DFT results

orthorhombic LaMnSi2 [Cmcm, #63] / DFT-r2SCAN / formation energy -0.66 eV/atom
Heusler Co2MnSi [Fm-3m, #225] / DFT-r2SCAN / formation energy -0.49 eV/atom; vs measured: formation enthalpy = -169 kJ/mol (at 298 K, by direct synthesis calorimetry)
SrCu2Sn2 [I4/mmm] / DFT-r2SCAN / formation energy -0.35 eV/atom
tetragonal Ag2MgI4 [I-42m, #121] / DFT-r2SCAN / formation energy -0.69 eV/atom
FeSi-type manganese monosilicide / DFT-r2SCAN / formation energy -0.33 eV/atom; vs measured: formation enthalpy = -14.48 kcal/mol (298 K)